Volume, by material and method

Bi2B8O15 (P-1). Experiment gives 12.05 Å³/atom (293 K, diffraction). Calculations give 12.03 Å³/atom with r2SCAN.

monoclinic Rb2KInF6. Experiment gives 18.60 Å³/atom (143 K, diffraction). Calculations give 18.76 Å³/atom with r2SCAN.

C32H16O6 (P21/c). Experiment gives 10.56 Å³/atom (diffraction). Calculations give 9.977 Å³/atom with r²SCAN+D3(BJ), 9.901 Å³/atom with PET-OMAD-S+D3(BJ) (machine-learned potential) and 9.997 Å³/atom with rVV10.

Pd5Ga2 (Pnma). Measurements give 14.69 Å³/atom (diffraction). Calculations give 14.66 Å³/atom with r2SCAN.